Calculated properties

LuZr3 (P-6m2) was studied in HSE (remark: without LO-TO splitting), where its maximum zone-center phonon frequency (no LO-TO splitting) equals 144 1/cm. galena (lead sulphide) (Fm-3m) (+1% uniaxial strain along [110]) was studied in r²SCAN (remark: without LO-TO splitting), where its maximum zone-center phonon frequency (no LO-TO splitting) equals 44 1/cm. When unstrained PbS (Fm-3m) is measured, the highest zone-centre phonon is 65 cm⁻¹ (at 300 K). K4H4TeS3 (P1) was studied in GGA-PBEsol (remark: without LO-TO splitting), where its maximum zone-center phonon frequency (no LO-TO splitting) equals 3953 1/cm. Al2SSe2 (Cc) was studied in r²SCAN (remark: without LO-TO splitting), where its maximum zone-center phonon frequency (no LO-TO splitting) equals 491 1/cm. Within MACE-MPA-0 (machine-learned potential), MgHgSn2P4 (I-4) (remark: without LO-TO splitting) is found to have a maximum zone-center phonon frequency (no LO-TO splitting) of 346 1/cm. Within optB88-vdW, Pb3SnSeTe3 (P4/mmm) (remark: without LO-TO splitting) is found to have a maximum zone-center phonon frequency (no LO-TO splitting) of 110 1/cm. In2Ga3AlN6 (P3m1) was studied in GGA-PBEsol (remark: without LO-TO splitting), where its maximum zone-center phonon frequency (no LO-TO splitting) equals 780 1/cm. BaRhNiGa2 (I-4m2) was studied in GGA-PBEsol (remark: without LO-TO splitting), where its maximum zone-center phonon frequency (no LO-TO splitting) equals 263 1/cm.